First-principles data

| Crystal | Symmetry | Functional | Result | measured |
|---|---|---|---|---|
| NaBi(CO3)2 | R32 | HSE06 | calculated least direct gap 5.22 eV; density 4.53 g/cm³ | - |
| cadmium chloride | P-3m1 | HSEsol | calculated least direct gap 5.11 eV; density 3.83 g/cm³ | CdCl2 (R-3m): band gap 6.4 eV (single crystal, near-normal-incidence reflectance), density 4.05 g/cm³ (298 K) |
| TlMg4AsSe4 | R3m | HSE06 | calculated least direct gap 0.82 eV | - |
| LaBe3As3 | P-31m | HSE06 | calculated least direct gap 1.20 eV | - |
| BaLaScO4 | P4/nmm | r2SCAN | calculated least direct gap 3.99 eV | - |
| Ba3CaAu2Bi2 | P42/mcm | HSE06 | calculated least direct gap 1.07 eV | - |
| Li4Ag2F11 | Cm | r2SCAN | calculated least direct gap 0.51 eV | - |
| lithium platinate | C2/m | HSE06 | calculated least direct gap 3.83 eV | band gap 2.3 eV (UV-visible reflectance) |